Simulation summary

| Compound | Symmetry | Case | Method | Remark | Result | experimental value |
|---|---|---|---|---|---|---|
| double perovskite Ba2HoSbO6 | - | - | r2SCAN | not the ground state | max. atomic spin moment ms 3.852 Bohr magnetons | - |
| W2B3 | Imm2 | (100) surface, 4.5 Å thick film | r2SCAN | - | surface energy σ 3.64 J/m² | - |
| Zr2FePtSb2 | I-42d | - | PBEsol | - | volume 19.8 Å^3/atom | - |
| Sr2Pd5P2 | P4/mmm | substitutional calcium on the strontium site (CaSr) (16-fold site), site fraction 1/8 | r2SCAN | - | lattice constant a 4.250 Å; lattice parameter c 8.866 Å; ⟨dNN⟩ (dopant site, 16-fold coordination) 3.146 Å; change in cell volume per atom -0.797 % | - |
| Pt2Zn4AlSi | P-6m2 | (11-20) surface, 10.4 Å thick film | r2SCAN+SOC | doubtful: it includes the strain energy of another functional's geometry | surface energy σ 1.31 J/m² | - |
| Ti4C3O | Cmmm | neutral missing titanium atom (VTi) (next to 4 C and 2 O), 32-atom simulation cell, with respect to the elemental phases | HSE06 | doubtful: it includes the strain energy of another functional's geometry | defect formation enthalpy ΔHf 5.05 eV | - |
| VPt4Pd2 | C2/m | (110) surface, 7.0 Å thick film | rev-vdW-DF2 | - | computed energy gap 0.00 eV | - |
| delta-GaSe | P63mc | sheet, 1 layer | HSE06@PBE | - | computed minimum direct band gap 3.005 eV | GaSe (P63mc): band gap = 2.3 eV (film, 3 layers, 77 K, scanning tunnelling spectroscopy) |
| TaPtAl | F-43m | - | PET-OMat-S (machine-learned potential) | - | longitudinal sound velocity vl (polycrystalline) 4.616 km/s; transverse elastic wave velocity in the polycrystal 2.384 km/s; Debye temperature derived from elastic moduli 300.0 K | - |
| ZrP2O6F2 | - | atomically thin sheet | HSE06 | - | computed maximum gap around the Fermi energy 6.099 eV; computed energy separation between the highest filled and lowest empty states 6.099 eV | - |
| SrLaGa2 | P-1 | neutral native strontium interstitial (Sr_i), 32-atom simulation cell, with respect to the elemental phases | r2SCAN | - | defect formation enthalpy ΔHf 2.00 eV | - |
| Ca2Cr3O8 | C2/m | (110) surface, 5.1 Å thick film | HSE06 | doubtful: the cells may be in different spin or electronic states, so their differences needn't come from the stated change | max. atomic spin moment ms 2.587 Bohr magnetons | - |
| Hf4RhIn | P4/mmm | - | PET-OMat-S (machine-learned potential) | - | volume 20.7 Å^3/atom | - |
| Ca3SbBr3 | Pm-3m | - | SCAN | - | volume 32.3 Å^3/atom | - |
| Ti2NiB2 | P4/mbm | substitutional copper on the nickel site (CuNi), site fraction 1/8 | r2SCAN+rVV10 | - | substitution energy 0.90 eV | - |
| MnSbS2Cl | Pnma | substitutional tellurium on the sulfur site (TeS) (5-fold site), site fraction 1/16 | r2SCAN+rVV10 | not the ground state | net spin magnetisation per cell 40 Bohr magnetons; max. atomic spin moment ms 4.501 Bohr magnetons | - |
| Ba3Sc2O7 | I4/mmm | neutral lithium in an interstitial position (Li_i), 60-atom supercell | LDA | doubtful: a missing or small moment may come from starting with too little spin, or none | density of states within about 0.4 eV of the Fermi energy 0.911 states/eV per atom | - |
| YPSe4 | P-1 | atomically thin sheet, 1 layer thick | LDA | - | computed minimum direct band gap 1.505 eV | - |
| Mg2Cd3Se5 | Cm | substitutional bismuth on the selenium site (BiSe) (site 1 of 5), site fraction 1/15 | r2SCAN | - | net spin magnetisation per cell 1 Bohr magnetons; max. atomic spin moment ms 0.290 Bohr magnetons | - |
| CoPdGe2Si2 | R3m | (11-20) surface, 5.9 Å thick film | SG4 | - | density of states within about 0.2 eV of the Fermi energy 0.547 states/eV per atom | - |
| V2Ni13 | P-1 | - | r2SCAN | - | computed energy gap 0.00 eV | - |
| NbWS3Se | P2_1/m | atomically thin sheet, 1 layer thick | LDA | - | density of states within about 0.2 eV of the Fermi energy 0.451 states/eV per atom | - |
| In4Ga4As7Sb | Pm | neutral missing gallium atom (VGa) (site 1 of 4), 32-atom supercell | HSE06 | - | computed energy separation between the highest filled and lowest empty states 0.000 eV | - |
| B8C4SeS3 | C2 | - | r2SCAN | - | enthalpy of formation -0.18 eV atom⁻¹ | - |
| Zr2InC | R-3m | neutral zirconium-on-indium antisite defect (ZrIn), 52-atom simulation cell, with respect to the elemental phases | r2SCAN+SOC | - | defect formation enthalpy ΔHf 1.62 eV | - |
| Ti6CuGa2 | P-62m | neutral missing gallium atom (VGa), 27-atom supercell | HSE12s | - | density of states within about 0.4 eV of the Fermi energy 0.900 states/eV per atom | - |
| Au2CuSn3 | P6_322 | (11-20) surface, 7.4 Å thick film | HSE06 | doubtful: it includes the strain energy of another functional's geometry | surface energy σ 0.70 J/m² | - |
| Ca5Bi2O2 | P4/mmm | - | PBEsol | - | c33 104.6 GPa; c44 34.62 GPa; highest phonon frequency at q = 0 for the cell used in the calculation 423.4 cm^-1; νH 0.241; longitudinal sound velocity vl (polycrystalline) 4.442 km/s; transverse elastic wave velocity in the polycrystal 2.595 km/s | - |
| Ba3Ti2MnO9 | P-3m1 | neutral lithium in an interstitial position (Li_i), 45-atom supercell | r2SCAN | - | computed maximum gap around the Fermi energy 1.146 eV; computed energy separation between the highest filled and lowest empty states 0.925 eV | - |
| RbNaS | P4/nmm | (100) surface, 7.0 Å thick film | HSE06 | - | surface energy σ 0.39 J/m² | - |
| Ni6In2C | Fm-3m | neutral native carbon interstitial (C_i), 36-atom supercell | r2SCAN | - | density of states within about 0.4 eV of the Fermi energy 0.553 states/eV per atom | - |
| kesterite-type Cu2ZnGeS4 | - | substitutional iridium on the germanium site (IrGe), site fraction 1/4 | r2SCAN+D3(BJ) | - | computed energy separation between the highest filled and lowest empty states 0.000 eV | - |